| Crystal | Space group | Case | observed | Theory | Remark | Result |
|---|---|---|---|---|---|---|
| TiIr2Ga | I4/mmm | - | - | MS1 | - | average volume per atom 14 Å^3/atom |
| CaZrSb | #129 | - | - | DFT (r2SCAN) | - | formation energy from the elements -0.9 eV per atom |
| RbS₃Br | #160 | - | - | hybrid DFT (HSE06) | - | calculated bandgap energy 2.8 eV |
| ordered Zn₂PbSe₂Te₀.₅S₀.₅ | #8 | - | - | DFT (r2SCAN) | - | formation energy from the elements -0.6 eV per atom |
| VNbMo₆ | #123 | - | - | DFT (r2SCAN) | - | average volume per atom 16 Å^3/atom |
| YMo2Al4 | I4/mmm | - | - | DFT (r2SCAN) | - | room-temperature resistivity 23 μΩ-cm |
| RbLaO2 | R-3m | - | - | DFT-PBEsol | - | C33 102.8 GPa; C44 23.95 GPa; Poisson's ratio (Hill) 0.281; isotropic aggregate V_P 4.683 km/s; isotropic aggregate V_S 2.583 km/s; Debye temperature Θ_D from the average sound velocity 319.6 K |
| NbRh2 | Fd-3m | - | - | DFT-PBEsol | - | B_0 262 GPa |
| Ba3SrAsSbBr2 | Pm | - | - | DFT-PBEsol | doubtful | total (electronic + ionic) dielectric constant 17 |
| Ta₂Ni | #69 | - | - | DFT (r2SCAN) | - | N(E) within ~0.2 eV of E_F 0.871 states/eV per atom; average Fermi velocity 4.089 10⁵ m/s |
| Cs3RbPd2Te3Se | P1 | - | - | DFT-PBEsol | - | average volume per atom 35 Å^3/atom |
| Sr₂ZnCuAs₂ | #187 | - | - | TM | - | average volume per atom 23 Å^3/atom |
| BaYAuTe3 | P21/m | - | - | PET-OMAD-S (machine-learned potential) | - | B_0 37 GPa |
| NbTi₃C₂ | #6 | - | - | hybrid DFT (HSE06) | - | formation energy from the elements -0.7 eV per atom |
| LaZnAs | P63/mmc | - | - | DFT-PBEsol | - | frequency of the lowest Γ-point optical mode (negative values denote imaginary frequencies) 30.57 cm-1 |
| AuSeBr | P-1 | - | - | r2SCAN+rVV10 | - | calculated bandgap energy 0.5 eV |
| CaAu2In2 | I4/mmm | - | - | DFT (r2SCAN) | - | calculated density 9.304 g/cm³; mean nearest-neighbor separation 2.869 Å; lattice constant a 4.350 Å; c 12.52 Å; mean Ca-site bond distance (CN = 16) 3.583 Å |
| PoGa₂Se₄ | #87 | - | - | DFT (r2SCAN) | - | electron effective mass 0.27 mₑ |
| NbTa2Mo3 | Amm2 | - | - | DFT (LDA) | - | formation energy from the elements -0.1 eV per atom |
| NiW3B4 | Cm | +1.8% shear strain between [100] and [010] | - | DFT-PBEsol | without LO-TO splitting | highest-frequency Γ mode without LO–TO splitting 767 cm-1 |
| CsAgPbF₆ | #149 | - | - | SevenNet-l3i5 (machine-learned potential) | - | average volume per atom 24 Å^3/atom |
| Sr2Ge | Fm-3m | - | - | DFT-PBEsol | doubtful: the gap is so narrow that the bands may be inverted | electron effective mass 0.52 mₑ |
| ScIrGa₂ | #63 | +3% strain along [010], no Poisson relaxation | - | DFT-PBEsol | without LO-TO splitting | highest-frequency Γ mode without LO–TO splitting 231 cm-1 |
| Mg3ZnSi2O8 | R-3m | - | - | DFT-PBEsol | - | B_0 187 GPa |
| ordered In₀.₅Ga₀.₅As | #160 | - | In0.5Ga0.5As (alloy, F-43m): band gap 0.72 eV (polycrystal, 300 K, direct, n = 5e16 to 2.5e18 cm-3, photoconductivity) | hybrid DFT (HSE06) | - | calculated smallest direct gap 0.468 eV |
| Pt₂MgGa | #123 | - | - | LAK | - | formation energy from the elements -0.8 eV per atom |
| AlLaSn | #129 | - | - | DFT-PBEsol | - | N(E) within ~0.2 eV of E_F 0.661 states/eV per atom; arithmetic mean of the Voigt and Reuss shear moduli 18.78 GPa; Young's modulus E in the Hill approximation 51.08 GPa; C11 71.76 GPa; C12 46.62 GPa; C13 56.89 GPa |
| YCo₂Ni₂Sn | #65 | - | - | PBEsol+SOC | - | total magnetic moment per atom 0.4 μB/atom |
| Ca₂Y₂AgAuSe₂Te₄ | #38 | - | - | DFT-PBEsol | - | B_0 51 GPa |
| WCo | #51 | - | - | DFT-PBEsol | - | N(E) within ~0.2 eV of E_F 0.852 states/eV per atom; average Fermi velocity 3.812 10⁵ m/s |
| CsI₂ | #12 | - | - | DFT (LDA) | - | average volume per atom 47 Å^3/atom |
| silver aluminium selenide (AgAlSe₂) | #31 | - | AgAlSe2 (I-42d): volume 23.83 Å³/atom (diffraction) | DFT (r2SCAN) | - | average volume per atom 25 Å^3/atom |